Calculations on calcite-type ScBO3 with Boltzmann equation in the hybrid HSE06 yield a wave-like tunneling fraction of κL at room temperature from the Boltzmann transport equation with HSE06 of 2.00 %, a HSE06 Boltzmann-transport lattice thermal conductivity anisotropy (highest/lowest direction) at room temperature of 1.06, a LTC in the most thermally resistive direction at room temperature from the phonon Boltzmann equation at the HSE06 level of 17.70 W/m-K, a mean relative phonon linewidth at room temperature (BTE, HSE06) of 1.10 % and an average lattice thermal conductivity at room temperature (HSE06) of 18.42 W/m-K. In the lab, ScBO3 (R-3c) shows a thermal conductivity of 23 W/(m K) (along c, 300 K, absolute steady-state longitudinal heat flow). With Boltzmann equation in the hybrid HSE06+D3, we obtain for ScVCl6 in P-31c a wave-like tunneling fraction of κL at room temperature from the Boltzmann transport equation with HSE06 of 6.97 % and a mean relative phonon linewidth at room temperature (BTE, HSE06) of 2.25 %. With Boltzmann equation in the hybrid HSE06, we obtain for SrCu2GeS4 in P3221 a wave-like tunneling fraction of κL at room temperature from the Boltzmann transport equation with HSE06 of 16.01 %, a HSE06 Boltzmann-transport lattice thermal conductivity anisotropy (highest/lowest direction) at room temperature of 1.13, a LTC in the most thermally resistive direction at room temperature from the phonon Boltzmann equation at the HSE06 level of 1.22 W/m-K, a mean relative phonon linewidth at room temperature (BTE, HSE06) of 5.01 % and an average lattice thermal conductivity at room temperature (HSE06) of 1.32 W/m-K. Calculations on NiHfBr6 in P-31c with Boltzmann equation in the hybrid HSE06+D3 yield a wave-like tunneling fraction of κL at room temperature from the Boltzmann transport equation with HSE06 of 7.83 % and a mean phonon Γ/ω (HSE06, 300 K) of 2.7 %. Calculations on monoclinic ZrNF in P2_1/c with Boltzmann equation in the hybrid HSE06 yield a wave-like tunneling fraction of κL at room temperature from the Boltzmann transport equation with HSE06 of 9.28 %, a HSE06 Boltzmann-transport lattice thermal conductivity anisotropy (highest/lowest direction) at room temperature of 2.22, a LTC in the most thermally resistive direction at room temperature from the phonon Boltzmann equation at the HSE06 level of 3.63 W/m-K, a mean relative phonon linewidth at room temperature (BTE, HSE06) of 2.60 %, a HSE06-BTE ⟨κl⟩ at room temperature of 6.07 W/m-K and a κl,avg (HSE06, T = 300 K, grain size 20 nm) of 4.19 W/m-K. With Boltzmann equation in the hybrid HSE06, we obtain for monoclinic K3Cd2SbO6 in C2/m a wave-like tunneling fraction of κL at room temperature from the Boltzmann transport equation with HSE06 of 9.00 %, a HSE06 Boltzmann-transport lattice thermal conductivity anisotropy (highest/lowest direction) at room temperature of 1.40, a HSE06 lattice thermal conductivity along the least conductive direction at room temperature of 2.80 W/m-K, a mean relative phonon linewidth at room temperature (BTE, HSE06) of 3.60 % and a HSE06-BTE ⟨κl⟩ at room temperature of 3.47 W/m-K. Calculations on chalcopyrite ZnGeP2 in I-42d with Boltzmann equation in the hybrid HSE06 yield a wave-like tunneling fraction of κL at room temperature from the Boltzmann transport equation with HSE06 of 0.43 %, a HSE06 Boltzmann-transport lattice thermal conductivity anisotropy (highest/lowest direction) at room temperature of 1.05, a LTC in the most thermally resistive direction at room temperature from the phonon Boltzmann equation at the HSE06 level of 40.05 W/m-K, a mean relative phonon linewidth at room temperature (BTE, HSE06) of 0.73 % and an average lattice thermal conductivity at room temperature (HSE06) of 40.7 W/m-K. Experiment gives it a thermal conductivity of 0.35 W/(cm K) (chalcopyrite, single crystal). With Boltzmann equation in the hybrid HSE06, we obtain for orthorhombic Mg2AsN3 in Cmc2_1 a wave-like tunneling fraction of κL at room temperature from the Boltzmann transport equation with HSE06 of 0.64 %, a HSE06 Boltzmann-transport lattice thermal conductivity anisotropy (highest/lowest direction) at room temperature of 1.26, a LTC in the most thermally resistive direction at room temperature from the phonon Boltzmann equation at the HSE06 level of 40.43 W/m-K, a mean relative phonon linewidth at room temperature (BTE, HSE06) of 0.62 % and an average lattice thermal conductivity at room temperature (HSE06) of 44.5 W/m-K. With Boltzmann equation in the hybrid HSE06, we obtain for Mn2VO5 in C2/c a wave-like tunneling fraction of κL at room temperature from the Boltzmann transport equation with HSE06 of 25.95 % and a mean phonon Γ/ω (HSE06, 300 K) of 4.8 %. Calculations on rhombohedral ZnGe(SO4)3 in R3c with Boltzmann equation in the hybrid HSE06 yield a wave-like tunneling fraction of κL at room temperature from the Boltzmann transport equation with HSE06 of 44.87 %, a κ_lat anisotropy (most conductive over least conductive direction) at room temperature in HSE06 of 1.49, a HSE06 lattice thermal conductivity along the least conductive direction at room temperature of 1.18 W/m-K, a mean phonon Γ/ω (HSE06, 300 K) of 5.6 % and a HSE06-BTE ⟨κl⟩ at room temperature of 1.38 W/m-K. Calculations on YScO3 in Pnma with Boltzmann equation in the hybrid HSE06 yield a wave-like tunneling fraction of κL at room temperature from the Boltzmann transport equation with HSE06 of 18.55 %, a κ_lat anisotropy (most conductive over least conductive direction) at room temperature in HSE06 of 1.17, a HSE06 lattice thermal conductivity along the least conductive direction at room temperature of 3.04 W/m-K, a mean phonon Γ/ω (HSE06, 300 K) of 3.8 % and a HSE06-BTE ⟨κl⟩ at room temperature of 3.26 W/m-K. When YScO3 (cubic sesquioxide, Ia-3) is measured, the thermal conductivity is 4.1 W/(m K) (single crystal, undoped). Calculations on rhombohedral MgNiMn3O8 in R-3m with Boltzmann equation in the hybrid HSE06 yield a wave-like tunneling fraction of κL at room temperature from the Boltzmann transport equation with HSE06 of 2.77 % and a mean phonon Γ/ω (HSE06, 300 K) of 1.0 %. Calculations on monoclinic NiSiO3 in C2/c with Boltzmann equation in the hybrid HSE06 yield a wave-like tunneling fraction of κL at room temperature from the Boltzmann transport equation with HSE06 of 10.33 % and a mean phonon Γ/ω (HSE06, 300 K) of 2.0 %. With Boltzmann equation in the hybrid HSE06, we obtain for trigonal FeAs2O6 in P-31m a wave-like tunneling fraction of κL at room temperature from the Boltzmann transport equation with HSE06 of 1.52 % and a mean phonon Γ/ω (HSE06, 300 K) of 1.0 %. With Boltzmann equation in the hybrid HSE06, we obtain for trigonal FeAlTeO6 in P-31c a wave-like tunneling fraction of κL at room temperature from the Boltzmann transport equation with HSE06 of 3.24 % and a mean relative phonon linewidth at room temperature (BTE, HSE06) of 1.07 %. Calculations on Ba2GeP2 in P21/c with Boltzmann equation in the hybrid HSE06 yield a wave-like tunneling fraction of κL at room temperature from the Boltzmann transport equation with HSE06 of 6.99 %, a HSE06 Boltzmann-transport lattice thermal conductivity anisotropy (highest/lowest direction) at room temperature of 1.14, a LTC in the most thermally resistive direction at room temperature from the phonon Boltzmann equation at the HSE06 level of 1.70 W/m-K, a mean relative phonon linewidth at room temperature (BTE, HSE06) of 1.78 % and an average lattice thermal conductivity at room temperature (HSE06) of 1.8 W/m-K. With Boltzmann equation in the hybrid HSE06, we obtain for Mg4CdS5 in R3m a wave-like tunneling fraction of κL at room temperature from the Boltzmann transport equation with HSE06 of 0.94 %, a HSE06 Boltzmann-transport lattice thermal conductivity anisotropy (highest/lowest direction) at room temperature of 3.55, a LTC in the most thermally resistive direction at room temperature from the phonon Boltzmann equation at the HSE06 level of 5.44 W/m-K, a mean relative phonon linewidth at room temperature (BTE, HSE06) of 0.85 % and an average lattice thermal conductivity at room temperature (HSE06) of 14.7 W/m-K. Calculations on rhombohedral AlVO3 in R-3 with Boltzmann equation in the hybrid HSE06 yield a wave-like tunneling fraction of κL at room temperature from the Boltzmann transport equation with HSE06 of 2.20 % and a mean relative phonon linewidth at room temperature (BTE, HSE06) of 0.97 %. Calculations on Bi8Te3 in R-3m with Boltzmann equation in the hybrid HSE06+D3 yield a wave-like tunneling fraction of κL at room temperature from the Boltzmann transport equation with HSE06 of 6.59 % and a mean relative phonon linewidth at room temperature (BTE, HSE06) of 1.39 %. With Boltzmann equation in the hybrid HSE06, we obtain for zinc-blende CdS a wave-like tunneling fraction of κL at room temperature from the Boltzmann transport equation with HSE06 of 1.00 %, a HSE06 Boltzmann-transport lattice thermal conductivity anisotropy (highest/lowest direction) at room temperature of 1.00, a LTC in the most thermally resistive direction at room temperature from the phonon Boltzmann equation at the HSE06 level of 18.84 W/m-K, a mean phonon Γ/ω (HSE06, 300 K) of 0.7 % and a HSE06-BTE ⟨κl⟩ at room temperature of 18.84 W/m-K. Experimentally, CdS (P63mc) has a thermal conductivity of 0.2 W/(cm K) (300 K). Calculations on tetragonal BaTiN2 in P4/nmm with Boltzmann equation in the hybrid HSE06 yield a wave-like tunneling fraction of κL at room temperature from the Boltzmann transport equation with HSE06 of 1.93 %, a HSE06 Boltzmann-transport lattice thermal conductivity anisotropy (highest/lowest direction) at room temperature of 1.58, a LTC in the most thermally resistive direction at room temperature from the phonon Boltzmann equation at the HSE06 level of 6.73 W/m-K, a mean relative phonon linewidth at room temperature (BTE, HSE06) of 1.67 % and an average lattice thermal conductivity at room temperature (HSE06) of 9.34 W/m-K. With Boltzmann equation in the hybrid HSE06, we obtain for monoclinic Y2MnFeO6 in P2_1/c a wave-like tunneling fraction of κL at room temperature from the Boltzmann transport equation with HSE06 of 17.55 % and a mean phonon Γ/ω (HSE06, 300 K) of 3.3 %. Calculations on tetragonal LiBeP in P4/nmm with Boltzmann equation in the hybrid HSE06 yield a wave-like tunneling fraction of κL at room temperature from the Boltzmann transport equation with HSE06 of 2.91 %, a HSE06 Boltzmann-transport lattice thermal conductivity anisotropy (highest/lowest direction) at room temperature of 2.14, a LTC in the most thermally resistive direction at room temperature from the phonon Boltzmann equation at the HSE06 level of 5.29 W/m-K, a mean relative phonon linewidth at room temperature (BTE, HSE06) of 2.04 % and an average lattice thermal conductivity at room temperature (HSE06) of 9.3 W/m-K. Calculations on orthorhombic Zn2GeO4 in Imma with Boltzmann equation in the hybrid HSE06 yield a wave-like tunneling fraction of κL at room temperature from the Boltzmann transport equation with HSE06 of 4.00 %, a HSE06 Boltzmann-transport lattice thermal conductivity anisotropy (highest/lowest direction) at room temperature of 1.23, a LTC in the most thermally resistive direction at room temperature from the phonon Boltzmann equation at the HSE06 level of 11.33 W/m-K, a mean relative phonon linewidth at room temperature (BTE, HSE06) of 2.10 %, a HSE06-BTE ⟨κl⟩ at room temperature of 12.24 W/m-K and a κl,avg (HSE06, T = 300 K, grain size 20 nm) of 3.99 W/m-K.